According to rigid-ion Morse (force field), Ge1 O8 Zr3 [I4̄2m] (-2% uniaxial strain along [110]) has an E_strained − E_unstrained of 2.795 meV per atom and a uniaxial stress (tension positive) of -4.112 GPa.

At the SCAN level, ordered Sn₀.₅Ge₀.₅O₂ [Cmmm] (+1.6% uniaxial strain along [100], other dimensions held) shows a calculated direct band gap of 0.955 eV.

At the revTPSS level, Nb1 O8 Rb3 [I4̄2m] (-1% biaxial strain in the (100) plane) (remark: doubtful) shows an orientationally averaged effective hole mass (harmonic average) of 4.293 m_e.

At the PET-OMAD-S+D3(BJ) (machine-learned potential) level, Se5 Te1 [C2] (at 1.5 GPa) shows a min. optical phonon freq. at Γ (imag. as negative) of 46.87 cm^-1.

According to PET-OMat-S (machine-learned potential), HfNi2Si2 [I4/mmm] (at 6 GPa) has an atomic volume of 13 Å^3/atom.

According to LDA, Cd1 Cu1 O2 [P3m1] has an atomic volume of 13 Å^3/atom.

At the PBE level, LiGaS2 [Pca21] shows a calculated E_gap of 2.2 eV. Experimentally, LiGaS2 (Pna21) has a band gap of 3.93 eV (300 K, optical absorption).

According to r²SCAN, a sheet of NbSnS4 has a density of electronic states g(E) within roughly 0.2 eV on either side of the Fermi level of 0.429 states/eV per atom.

At the HSE06@PBE level, rock salt AgCl [Fm3̄m] (+3% shear strain between [001] and [110]) shows a calculated direct band gap of 4.124 eV. Measurements on unstrained AgCl (Fm-3m) find a smallest direct gap of 5.15 eV (single crystal, direct transition at zone centre).

At the r²SCAN level, MoSiC2 [P3m1] shows a lattice constant a of 3.117 Å, a unit-cell parameter c of 10.99 Å, a theoretical density of 5.319 g/cm^3, a mean nearest-neighbour distance of 1.933 Å, a shortest Mo nearest-neighbour distance of 1.986 Å and a longest Mo bond length in the first coordination shell of 2.127 Å.

At the PBE level, HfTiC2 [P-6m2] shows an E_f of -0.8 eV per atom.

At the PBE level, In2GaAlO6 [R3] (+1.5% shear strain between [1-100] and [0001]) shows a calculated E_gap of 1.9 eV.

According to SevenNet-0 (machine-learned potential), Ge3 O8 Zr1 [Cmmm] has an atomic volume of 11 Å^3/atom.

According to PBEsol, Ag2 Cu1 Sn1 [P2₁/m] (+3% biaxial strain in the (001) plane) has a density of electronic states g(E) within roughly 0.2 eV on either side of the Fermi level of 0.260 states/eV per atom and a mean in-plane stress σ_∥ (positive = tensile) of 2.666 GPa.

At the r²SCAN level, Au1 Cu1 Sn2 [P3m1] shows a lattice constant a of 4.256 Å, a unit-cell parameter c of 15.87 Å, a theoretical density of 9.962 g/cm^3, a mean nearest-neighbour distance of 2.664 Å, a shortest Au nearest-neighbour distance of 2.627 Å and a longest Au bond length in the first coordination shell of 2.882 Å.

According to PBEsol, ordered Zr₀.₅Ti₀.₅O₂ [Pmn2₁] (-1% biaxial strain in the (001) plane) has an E_strained − E_unstrained of 1.207 meV per atom and a mean in-plane stress σ_∥ (positive = tensile) of -0.976 GPa.